TaSiC2 (P3m1) was studied in PET-MAD-S 1.6 (machine-learned potential) (remark: without LO-TO splitting), where its highest Γ-point phonon frequency equals 836 cm⁻¹. Within SevenNet-l3i5 (machine-learned potential), TiW3Al2C2 (P3m1, trigonal) (remark: without LO-TO splitting) is found to have a highest Γ-point phonon frequency of 634 cm⁻¹. ZrTiN2 (P-6m2, hexagonal) (with the lattice vectors of ZrMoN2) was studied in r2SCAN meta-GGA (remark: doubtful; without LO-TO splitting), where its highest Γ-point phonon frequency equals 546 cm⁻¹. Within PET-OMAD-S (machine-learned potential), CaAuAs (F-43m, cubic) (remark: without LO-TO splitting) is found to have a highest Γ-point phonon frequency of 209 cm⁻¹. Within DFT (PBEsol), InBN2 (P-4m2) (remark: without LO-TO splitting) is found to have a highest Γ-point phonon frequency of 881 cm⁻¹. Within DFT (PBEsol), rhombohedral LaGaO3 (R-3c, rhombohedral) (remark: without LO-TO splitting) is found to have a highest Γ-point phonon frequency of 696 cm⁻¹. Within DFT (PBEsol), hexagonal WC (P-6m2) (remark: without LO-TO splitting) is found to have a highest Γ-point phonon frequency of 622 cm⁻¹. Within DFT (PBEsol), MgGeO3 (R-3c, rhombohedral) (remark: without LO-TO splitting) is found to have a highest Γ-point phonon frequency of 772 cm⁻¹. In the lab, MgGeO3 (R-3) shows a highest zone-centre phonon of 722 cm⁻¹ (powder, Raman and infrared spectroscopy). Within r2SCAN meta-GGA, MoRuCo2 (P4/mmm, tetragonal) (remark: without LO-TO splitting) is found to have a highest Γ-point phonon frequency of 239 cm⁻¹. Al2AsSb (P-4m2, tetragonal) ((001) plane strained biaxially by -2%) was studied in rSCAN (remark: without LO-TO splitting), where its highest Γ-point phonon frequency equals 377 cm⁻¹. Within DFT (PBEsol), MgZn2O3 (I4/mmm, tetragonal) (ε_[001] = -2.25%, uniaxial) (remark: without LO-TO splitting) is found to have a highest Γ-point phonon frequency of 540 cm⁻¹. Within vdW-DF-cx, delafossite CuGaO2 (R-3m, rhombohedral) (remark: without LO-TO splitting) is found to have a highest Γ-point phonon frequency of 693 cm⁻¹. In the lab, CuGaO2 (R-3m) shows a highest zone-centre phonon of 729 cm⁻¹ (rhombohedral delafossite, Raman spectroscopy). Within DFT (PBEsol), Ti2ZrC3 (I4/mmm, tetragonal) (remark: without LO-TO splitting) is found to have a highest Γ-point phonon frequency of 670 cm⁻¹. Within PET-OMat-S (machine-learned potential), Mg2SnSSe2 (I4mm, tetragonal) (remark: without LO-TO splitting) is found to have a highest Γ-point phonon frequency of 256 cm⁻¹. Within DFT (PBEsol), SiO2 (Cc, monoclinic) (at 3 GPa) (remark: without LO-TO splitting) is found to have a highest Γ-point phonon frequency of 1249 cm⁻¹. In experiments on SiO2 (P42/mnm) at ambient pressure, the highest zone-centre phonon is 966.2 cm⁻¹ (Raman). antifluorite Li2S (shear strain of +3% between the [110] and [001] directions) was studied in PET-OMAD-S (machine-learned potential) (remark: without LO-TO splitting), where its highest Γ-point phonon frequency equals 385 cm⁻¹. As measured, unstrained Li2S (Fm-3m) has a highest zone-centre phonon of 373 cm⁻¹ (powder, Raman spectroscopy). Ga3NAs2 (I-4m2) was studied in PET-OMAD-S (machine-learned potential) (remark: without LO-TO splitting), where its highest Γ-point phonon frequency equals 436 cm⁻¹. Within PET-OMAD-S (machine-learned potential), AlIn2P2As (I-4m2) (remark: without LO-TO splitting) is found to have a highest Γ-point phonon frequency of 393 cm⁻¹. Sc3PbC (Pm-3m, cubic) was studied in PET-OMAD-S (machine-learned potential) (remark: without LO-TO splitting), where its highest Γ-point phonon frequency equals 489 cm⁻¹. LaPb3 (Pm-3m, cubic) (at 2 GPa) was studied in DFT (PBEsol) (remark: without LO-TO splitting), where its highest Γ-point phonon frequency equals 127 cm⁻¹. Within PET-MAD-S 1.6 (machine-learned potential), AlB2-type NbB2 (ε_[11-20] = +1%, uniaxial) (remark: without LO-TO splitting) is found to have a highest Γ-point phonon frequency of 756 cm⁻¹. Within GFN1-xTB (tight binding), Sn3Si5 (P-4m2, tetragonal) (remark: without LO-TO splitting) is found to have a highest Γ-point phonon frequency of 434 cm⁻¹. Within DFT-LDA, cubic antiperovskite Ca3NSb (remark: without LO-TO splitting) is found to have a highest Γ-point phonon frequency of 329 cm⁻¹. Within r2SCAN meta-GGA, Ta2Mo3 (R-3m, rhombohedral) (remark: without LO-TO splitting) is found to have a highest Γ-point phonon frequency of 244 cm⁻¹. VMn (Pm-3m, cubic) was studied in DFT (PBEsol) (remark: without LO-TO splitting), where its highest Γ-point phonon frequency equals 258 cm⁻¹. Within DFT (PBEsol), KO3Br (R3m, rhombohedral) (remark: without LO-TO splitting) is found to have a highest Γ-point phonon frequency of 770 cm⁻¹. Within PET-OMAD-S (machine-learned potential), AlB2-type YB2 (remark: without LO-TO splitting) is found to have a highest Γ-point phonon frequency of 619 cm⁻¹. Within PET-OMat-S (machine-learned potential), TiVMoC2 (R3m, rhombohedral) (remark: without LO-TO splitting) is found to have a highest Γ-point phonon frequency of 671 cm⁻¹. Within DFT (PBEsol), YPS4 (I-4, tetragonal) (remark: without LO-TO splitting) is found to have a highest Γ-point phonon frequency of 537 cm⁻¹. wurtzite AlN (P63mc, hexagonal) (at 15 GPa) was studied in PET-OMAD-S (machine-learned potential) (remark: without LO-TO splitting), where its highest Γ-point phonon frequency equals 765 cm⁻¹. As measured, AlN (F-43m) has a highest zone-centre phonon of 646 cm⁻¹ (film, infrared spectroscopic ellipsometry). Within DFT (PBEsol), cubic BAs (remark: without LO-TO splitting) is found to have a highest Γ-point phonon frequency of 691 cm⁻¹. When it is measured, the highest zone-centre phonon is 697.7 cm⁻¹ (zinc blende, single crystal, Raman spectroscopy). Within PET-OMAD-S (machine-learned potential), Ga3AlSb4 (P-4m2, tetragonal) (remark: without LO-TO splitting) is found to have a highest Γ-point phonon frequency of 326 cm⁻¹.